Computed values

Crystal & Space group & Case & Functional & Atomic volume [Å3/atom] & expt. \\
\hline
YCo3B2 & P6/mmm & at a pressure of 15 GPa & HSE06 & 10 & YCo3B2 (P6/mmm) at ambient pressure: volume 11.01 Å³/atom (diffraction) \\
WAu5 & Cmmm & - & HSE06 & 17 & - \\
MgCdZnO3 & P3m1 & -0.5% biaxial strain in the (0001) plane & PET-MAD-S 1.6 (machine-learned potential) & 13 & - \\
MgPb2SSe2 & P3m1 & - & TPSS & 26 & - \\
CaPbSO6 & P312 & - & HISS+SOC & 12 & - \\
BaCaIrAgN & Imma & biaxially strained by -0.5% in the (001) plane & r2SCAN & 22 & - \\
AsSBr & P-1 & at a pressure of 2 GPa & LDA & 22 & - \\
MgZrN2 & R-3m & +2% biaxial strain in the (0001) plane & LDA & 11 & - \\
AuPdAgIn & Pmmm & - & rMS-RPBEl & 17 & - \\
KTl2InF4 & Pm & - & PET-MAD-S 1.6 (machine-learned potential) & 21 & - \\
ScInN2 & Pmmn & -1% uniaxial strain along [001] & OFR2 & 12 & - \\
wurtzite CdSe & - & biaxially strained by +1% in the (10-10) plane & HSE06 & 29 & unstrained CdSe (P63mc): volume 28.05 Å³/atom (diffraction) \\